Ca(SCN)₂ in Immm | r2SCAN | cell volume per atom 19 A^3/atom [expt.: Ca(SCN)2 (C2/c): volume 17.37 Å³/atom (diffraction)]
barium platinum phosphide (BaPt₃P) in I4mm | PBEsol | cell volume per atom 19 A^3/atom
LiHfON in Pmmn | HSE06 | cell volume per atom 10 A^3/atom
Li₃PS₄ in Pna2₁ | r2SCAN | cell volume per atom 20 A^3/atom
Na3PSe3S in R3m | r²SCAN+rVV10 | cell volume per atom 23 A^3/atom
yttrium iridium phosphide (YIrP) in Pnma | r2SCAN | cell volume per atom 17 A^3/atom
AlBS₃ in P3̄1m | r²SCAN+D4 | cell volume per atom 18 A^3/atom
tin sulfide (Sn₂S₃) in R3̄ | r²SCAN+rVV10 | cell volume per atom 25 A^3/atom [expt.: Sn2S3 (Pnma): volume 23.34 Å³/atom (diffraction)]
LiMgTi4Si4 in P4/m, no spin | r2SCAN | cell volume per atom 15 A^3/atom
Tl₂P₂S₆ in Immm | r²SCAN+rVV10 | cell volume per atom 24 A^3/atom [expt.: volume 24.65 Å³/atom (diffraction)]
Ir₆GeP₂ in Immm | r2SCAN | cell volume per atom 15 A^3/atom
RbInSBr₂ in Cmce | r²SCAN+rVV10 | cell volume per atom 33 A^3/atom
strontium calcium phosphide (SrCa₈P) in P3̄m1 | r2SCAN | cell volume per atom 42 A^3/atom
NbON in I4₁md | r2SCAN | cell volume per atom 13 A^3/atom [expt.: NbON (P21/c): volume 10.65 Å³/atom (diffraction)]
BaCuSbSe₃ in Ama2 | r2SCAN | cell volume per atom 26 A^3/atom
lanthanum scandium sulfide (LaScS₃) in Cmcm | r2SCAN | cell volume per atom 22 A^3/atom
strontium magnesium silicide (SrMg₃Si) in P4/nmm | r2SCAN | cell volume per atom 25 A^3/atom
europium chloride (EuCl₉) in P1 | r²SCAN+rVV10 | cell volume per atom 28 A^3/atom
Rb2ZrF6 in P-3m1 | r2SCAN | cell volume per atom 17 A^3/atom [expt.: volume 17.60 Å³/atom (diffraction)]
KScSeS in R-3m | r²SCAN+rVV10 | cell volume per atom 24 A^3/atom
AgBiSeBr₂ in Cmcm | r²SCAN+D4 | cell volume per atom 27 A^3/atom
Ba₃GeSi₂O₉ in C2/c | r²SCAN+rVV10 | cell volume per atom 17 A^3/atom
Ca2NiIrN2 in Pmmm | r2SCAN | cell volume per atom 16 A^3/atom
intermetallic NaPbBi in P6̄m2 | LDA | cell volume per atom 29 A^3/atom
Rb2TeI2Cl4 in I4/m | r²SCAN+rVV10 | cell volume per atom 34 A^3/atom
intermetallic CaMg₂Ga₂ in I4/mmm | r2SCAN | cell volume per atom 23 A^3/atom
niobium oxide (Nb₂O₅) in Pbam | r2SCAN | cell volume per atom 12 A^3/atom [expt.: Nb2O5 (C2/c): volume 11.91 Å³/atom (diffraction)]
intermetallic MgRh in P6̄m2 | r2SCAN | cell volume per atom 15 A^3/atom [expt.: MgRh (Pm-3m): volume 14.88 Å³/atom (diffraction)]
Ca2MgSi3N6 in P1 | PBE | cell volume per atom 12 A^3/atom
calcium gallium nitride (CaGa₂N₂) in P6₃/mmc | HSE06 | cell volume per atom 13 A^3/atom
Tl₃SbS₃ in R3m | r²SCAN+rVV10 | cell volume per atom 28 A^3/atom
intermetallic SrCaPb₄Sn₂ in P4/mmm | r2SCAN | cell volume per atom 30 A^3/atom